Computed values

r2SCAN meta-GGA gives ordered Al0.25Ga0.75OF (space group P-6m2, No. 187) a mean electron effective mass of 0.35 electron masses.
GGA-PBEsol gives Ti3NbAl2 intermetallic (space group P-3m1, No. 164) a density of states within about 0.2 eV of the Fermi level of 0.988 states/eV per atom.
r2SCAN meta-GGA gives InGaAl2P4 (space group P-42m) a lattice constant a of 5.584 Å, a lattice constant c of 5.559 Å, a density of 3.472 g/cm³ and a mean distance to the nearest neighbour of 2.399 Å.
r2SCAN meta-GGA gives LaPd4Zn intermetallic (space group Cmmm, No. 65) ((100) biaxial strain, ε_∥ = -4.5%, ε_⊥ = 0) (remark: without LO-TO splitting) a highest zone-center phonon frequency of 303 cm⁻¹.
HSE06 hybrid DFT predicts that SrYAgSeTe2 (space group Cmcm, No. 63) has a formation energy of -1.52 eV per atom.
r2SCAN+D3(BJ)-ATM predicts that Li2O (dilithium oxide) (space group P4_2/mnm, No. 136) ((110) biaxial strain, ε_∥ = -3.6%, ε_⊥ = 0) (remark: without LO-TO splitting) has a highest zone-center phonon frequency of 799 cm⁻¹. In experiments on unstrained Li2O (antifluorite, Fm-3m), the highest zone-centre phonon is 520 cm⁻¹ (powder, Raman spectroscopy).
DFT-LDA predicts that VAl2F4 (space group I4/mmm) (on the lattice of VTl2F4) has a net magnetic moment of 0.30 μB per atom.
r2SCANh predicts that KSe (space group Immm) has a computed band gap of 1.84 eV.
HSE06 hybrid DFT gives KNaZnS2 (potassium sodium zinc sulfide) (space group C2/c, No. 15) a mean electron effective mass of 0.29 electron masses.
r2SCAN meta-GGA predicts that Ba4Tl3InBi2As2 (space group Cm, No. 8) has a longitudinal speed of sound in a polycrystal of 2.755 km/s, a transverse speed of sound in a polycrystal of 1.543 km/s and an elastic Debye temperature of 153.1 K.
PET-OMAD-S (machine-learned potential) predicts that Y2Sc2AlN5 (yttrium scandium aluminum nitride) (space group Immm, No. 71) has a shear modulus (Hill average) of 125.4 GPa, a Young's modulus (Hill average) of 305.6 GPa, a Poisson's ratio (Hill average) of 0.219, a longitudinal speed of sound in a polycrystal of 8.315 km/s, a transverse speed of sound in a polycrystal of 4.990 km/s and an elastic Debye temperature of 717.3 K.
PET-OMAD-S+D3(BJ) (machine-learned potential) predicts that ordered Al2Se0.5S2.5 (space group P1, No. 1) has a transverse speed of sound in a polycrystal of 3.057 km/s and an elastic Debye temperature of 366.8 K.